Simulation summary

| Formula | Space group | System | Method | Remark | Volume per atom [Å^3/atom] | lab value |
|---|---|---|---|---|---|---|
| InGaN2 | P3m1 | ε_[11-20] = -1%, uniaxial | GFN1-xTB (tight binding) | - | 14.9 | - |
| příbramite (CuSbSe2) | Pnma | -1% biaxial strain in the (010) plane | PBE | - | 24.2 | - |
| Cd2STe | R-3m | - | PBEsol | - | 23.3 | - |
| Ti2W2AlC3 | P3m1 | +1% biaxial strain in the (0001) plane | PET-OMat-S (machine-learned potential) | - | 12.2 | - |
| Al6P5As | P-4m2 | - | GFN1-xTB (tight binding) | - | 21.5 | - |
| Al3GaAs4 | P-43m | (111) plane strained biaxially by +4.5% | SevenNet-l3i5 (machine-learned potential) | - | 25.2 | - |
| InGa3N4 | Amm2 | - | GFN1-xTB (tight binding) | - | 13.9 | - |
| Ti3HfSi4 | Pmmm | - | PET-OMAD-S (machine-learned potential) | - | 14.9 | - |
| K2NiF4-type strontium orthotitanate | - | pressure: 8 GPa | CHGNet 0.3.0 (machine-learned potential) | - | 13.2 | Sr2TiO4 (I4/mmm) at ambient pressure: volume = 13.58 Å³/atom (diffraction) |
| Ba3VO5 | I4/mcm | - | SevenNet-0 (machine-learned potential) | - | 18.3 | - |
| cadmium germanium phosphide chalcopyrite | - | - | PBEsol | - | 22.2 | volume = 22.15 Å³/atom (diffraction) |
| In4As3P | P-43m | - | PET-OMat-S+D3(BJ) (machine-learned potential) | - | 27.8 | - |
| Ta2W3Ge2Si8 | Fmm2 | (001) plane strained biaxially by +1% | PBEsol | - | 14.3 | - |
| RuPdNi2Ge4 | Pm | (001) plane strained biaxially by +0.5% | r²SCAN | - | 14.5 | - |
| TiMoAl4 | Amm2 | - | EAM (force field) | doubtful: it relaxed to a cell whose proportions differ from the given one's by over 8% | 17.2 | - |
| hafnium | Im-3m | - | PBE | - | 22.2 | Hf (P63/mmc): volume = 22.35 Å³/atom (diffraction) |
| barium indium niobate | P4/mmm | pressure: 6 GPa | SevenNet-0 (machine-learned potential) | - | 14.4 | - |
| KLaIrO4 | I4mm | (110) plane strained biaxially by +0.75% | PBEsol | - | 13.7 | - |
| B2 VRu | Pm-3m | - | r²SCAN | - | 13.4 | volume = 13.37 Å³/atom (diffraction) |
| GaAlB2N4 | Cm | (100) plane strained biaxially by -3% | r2SCAN+D3(BJ) | - | 7.9 | - |
| InGaAs2 | P3m1 | - | PBE | - | 26.7 | - |
| rubidium trisulfide | Cmc2_1 | - | r²SCAN | - | 30.7 | volume = 30.28 Å³/atom (diffraction) |
| rock-salt tantalum carbide | - | - | PBEsol | - | 10.9 | volume = 11.04 Å³/atom (diffraction) |
| tetragonal copper(I) iodide | - | ε_[110] = +1%, uniaxial | optB88-vdW | - | 26.9 | unstrained CuI (F-43m): volume = 29.08 Å³/atom (diffraction) |